compound & space group & system & functional & remark & result & experimental value \\
\hline
LuF3 & P-3m1 & - & GW (G0W0 from PBE) & doubtful & theoretical minimum direct band gap 7.683 eV & - \\
Ca$_3$PF$_3$ & Pm$\bar{3}$m & - & DFT (PBE) & - & elastic constant C$_{44}$ 27.63 GPa; ν$_H$ 0.216; polycrystalline longitudinal elastic wave velocity v$_l$ 6.320 km s⁻¹; transverse acoustic velocity v$_T$ in polycrystalline form 3.803 km s⁻¹; Debye temperature derived from elastic moduli 451.8 K & - \\
h-BN & P6$_3$/mmc & - & DFT (LDA) & - & atomic volume 8.7 Å^3/atom & volume = 9.04 Å³/atom (diffraction) \\
tetragonal SiS$_2$ & I$\bar{4}$2d & - & r2SCAN+D3(BJ) & - & theoretical minimum direct band gap 3.341 eV & - \\
BaSrTi$_2$O$_6$ & Fm$\bar{3}$m & - & DFT (LDA) & - & ν$_H$ 0.239; polycrystalline longitudinal elastic wave velocity v$_l$ 7.918 km s⁻¹; transverse acoustic velocity v$_T$ in polycrystalline form 4.638 km s⁻¹; Debye temperature derived from elastic moduli 670.6 K & - \\
GeCrTe3 & - & sheet, +1% biaxial strain in its plane & DFT (r2SCAN) & - & net magnetic moment μ 0.60 μB/atom & - \\
Pb$_2$HfTiO$_6$ & P4mm & - & DFT (PBEsol) & - & heat of formation -2.46 eV per atom & - \\
Cu3NbTe2S2 & Cmm2 & on the lattice of Cu3NbSe2S2 & DFT (r2SCAN) & - & average nearest-neighbor distance 2.366 Å; avg. NN distance at the Te site (4 neighbors) 2.589 Å & - \\
L12 Ni$_3$Pt & Pm$\bar{3}$m & - & DFT (LDA) & - & DOS within ~0.2 eV of E$_F$ 1.655 states/eV per atom; spin polarisation near the Fermi level -63.90 %; largest atomic spin magnetic moment 0.696 μB & - \\
ordered Ge$_{0.625}$Si$_{0.375}$ & R3m & +3% equibiaxial strain in (0001) & PET-OMat-S (machine-learned potential) & - & atomic volume 23.6 Å^3/atom & - \\
AlBN2 & P3m1 & -1.2% uniaxial strain along [0001] & DFT (PBEsol) & - & mean ε$_{trans}$ 0.245 % & - \\
VNbC2 & P-6m2 & at 10 GPa & DFT (PBE) & - & DOS within ~0.2 eV of E$_F$ 0.763 states/eV per atom; average Fermi velocity 2.962 10⁵ m/s; spin polarisation near the Fermi level 2.84 %; largest atomic spin magnetic moment 0.464 μB & - \\